DFT results

With GGA-PBEsol, we obtain for Pd [Fm-3m] (at 6 GPa) an electronic DOS in a window of about ±0.2 eV centered on the Fermi energy of 2.070 states/eV per atom, an average Fermi velocity of 3.070 10⁵ m/s, a direction-averaged Drude plasma frequency of 7.681 eV and a ρ × λ (directional average) of 3.963 10⁻¹⁶ Ω m². When Pd (Fm-3m) at ambient pressure is measured, the plasma energy is 6.5 eV (crystalline, Drude range up to 0.16 eV, damping 0.16 eV, optical).
Calculations on Mo₂Ta₂CN [I4̄m2] with WC yield an electronic DOS in a window of about ±0.2 eV centered on the Fermi energy of 0.451 states/eV per atom.
With DFT-LDA, we obtain for Re₂Nb [P3̄m1] an electronic DOS in a window of about ±0.2 eV centered on the Fermi energy of 0.813 states/eV per atom, a direction-averaged Drude plasma frequency of 8.434 eV, an intraband plasma energy for polarisation parallel to the basal plane of 8.462 eV, a Drude ħω_p (c-axis component) of 8.377 eV, a ρ × λ (directional average) of 5.476 10⁻¹⁶ Ω m² and a product of resistivity and electron mean free path in the ab plane of 5.424 10⁻¹⁶ Ω m².
Calculations on ZnSe [P63/mmc] with PW91 (remark: doubtful) yield an electronic DOS in a window of about ±0.2 eV centered on the Fermi energy of 0.092 states/eV per atom.
With PW91, we obtain for MoWGe [R3m] an electronic DOS in a window of about ±0.2 eV centered on the Fermi energy of 0.561 states/eV per atom and an average Fermi velocity of 3.561 10⁵ m/s.
Calculations on WMoCAl [P3m1] with GGA-PBEsol yield an electronic DOS in a window of about ±0.2 eV centered on the Fermi energy of 0.588 states/eV per atom, an average Fermi velocity of 3.466 10⁵ m/s, a polycrystalline shear modulus in the Voigt-Reuss-Hill approximation of 119.8 GPa, a Hill Young's modulus EH of 307.7 GPa, an elastic constant C11 of 365.1 GPa and an elastic constant C12 of 216.2 GPa.
With r2SCAN meta-GGA, we obtain for rock-salt TiC [Fm-3m] (-0.8% biaxial strain in the (001) plane) an electronic DOS in a window of about ±0.2 eV centered on the Fermi energy of 0.128 states/eV per atom, a direction-averaged Drude plasma frequency of 3.828 eV, an intraband plasma energy for polarisation parallel to the basal plane of 3.841 eV, a Drude ħω_p (c-axis component) of 3.801 eV, a ρ × λ (directional average) of 23.19 10⁻¹⁶ Ω m² and a product of resistivity and electron mean free path in the ab plane of 23.08 10⁻¹⁶ Ω m².
Calculations on Li [Fm3̄m] with GGA-PBE yield an electronic DOS in a window of about ±0.2 eV centered on the Fermi energy of 0.496 states/eV per atom, an average Fermi velocity of 7.970 10⁵ m/s, a direction-averaged Drude plasma frequency of 6.650 eV and a ρ × λ (directional average) of 9.381 10⁻¹⁶ Ω m². In the lab, Li (Im-3m) shows a plasma energy of 6.4 eV (by fitting optical data).
With GGA-PBEsol, we obtain for ordered InP₀.₅Sb₀.₅ [R3̄m] an electronic DOS in a window of about ±0.2 eV centered on the Fermi energy of 0.468 states/eV per atom, an average Fermi velocity of 8.102 10⁵ m/s, a polycrystalline shear modulus in the Voigt-Reuss-Hill approximation of 22.24 GPa, a Hill Young's modulus EH of 60.00 GPa, an elastic constant C11 of 97.41 GPa and an elastic constant C12 of 50.71 GPa.
Calculations on tetragonal LaC₂ [I4/mmm] (-1% (001) biaxial strain) with r2SCAN meta-GGA yield an electronic DOS in a window of about ±0.2 eV centered on the Fermi energy of 0.311 states/eV per atom, an average Fermi velocity of 7.786 10⁵ m/s, a direction-averaged Drude plasma frequency of 5.944 eV, an intraband plasma energy for polarisation parallel to the basal plane of 5.508 eV, a Drude ħω_p (c-axis component) of 6.731 eV and a ρ × λ (directional average) of 12.24 10⁻¹⁶ Ω m².
Calculations on AlAgNi [I4mm] (at the lattice parameters of NiCuAl) with PW91 yield an electronic DOS in a window of about ±0.2 eV centered on the Fermi energy of 0.379 states/eV per atom and an average Fermi velocity of 7.795 10⁵ m/s.
With PBE+D3(BJ), we obtain for Sb₂GaP₂As [I4̄m2] (at the lattice parameters of In₂GaP₂As) an electronic DOS in a window of about ±0.2 eV centered on the Fermi energy of 0.452 states/eV per atom.
With GGA-PBEsol, we obtain for Ge₂SiC [P4̄m2] (-1.5% (001) biaxial strain) an electronic DOS in a window of about ±0.2 eV centered on the Fermi energy of 0.078 states/eV per atom, a polycrystalline shear modulus in the Voigt-Reuss-Hill approximation of 74.41 GPa, a Hill Young's modulus EH of 185.2 GPa, an elastic constant C11 of 211.3 GPa, an elastic constant C12 of 67.77 GPa and an elastic constant C13 of 76.91 GPa.
With RPBE+D3, we obtain for SnSrP [P4/nmm] an electronic DOS in a window of about ±0.2 eV centered on the Fermi energy of 0.279 states/eV per atom.
With GGA-PBE, we obtain for NiCoW₂ [Pmmm] an electronic DOS in a window of about ±0.2 eV centered on the Fermi energy of 0.666 states/eV per atom and an average Fermi velocity of 3.945 10⁵ m/s.
With WC, we obtain for ordered Ta₀.₅Nb₀.₅C [P6̄m2] an electronic DOS in a window of about ±0.2 eV centered on the Fermi energy of 0.812 states/eV per atom and an average Fermi velocity of 3.572 10⁵ m/s.
Calculations on TiP [P6₃/mmc] with GGA-PBE yield an electronic DOS in a window of about ±0.2 eV centered on the Fermi energy of 0.763 states/eV per atom.
Calculations on TaHfN₂ [P6̄m2] with PBE+SOC yield an electronic DOS in a window of about ±0.2 eV centered on the Fermi energy of 0.316 states/eV per atom and an average Fermi velocity of 4.947 10⁵ m/s.
With r2SCAN meta-GGA, we obtain for Ni₂Lu Laves phase an electronic DOS in a window of about ±0.2 eV centered on the Fermi energy of 0.595 states/eV per atom.
With r2SCAN meta-GGA, we obtain for Heusler SnNi₂Ti (under 8 GPa pressure) an electronic DOS in a window of about ±0.2 eV centered on the Fermi energy of 0.585 states/eV per atom and an average Fermi velocity of 3.431 10⁵ m/s.
Calculations on SbBN₂ [P4̄m2] with WC yield an electronic DOS in a window of about ±0.2 eV centered on the Fermi energy of 0.585 states/eV per atom and an average Fermi velocity of 3.887 10⁵ m/s.
Calculations on YP₆ [Pm3̄m] with r2SCAN meta-GGA (remark: doubtful) yield an electronic DOS in a window of about ±0.2 eV centered on the Fermi energy of 0.702 states/eV per atom.
Calculations on α-Sn [Fd-3m] with PBE+SOC yield an electronic DOS in a window of about ±0.2 eV centered on the Fermi energy of 0.068 states/eV per atom.
Calculations on CsCl-type AlRu with r2SCAN meta-GGA yield an electronic DOS in a window of about ±0.2 eV centered on the Fermi energy of 0.748 states/eV per atom, an average Fermi velocity of 5.858 10⁵ m/s, a direction-averaged Drude plasma frequency of 7.980 eV and a ρ × λ (directional average) of 5.625 10⁻¹⁶ Ω m².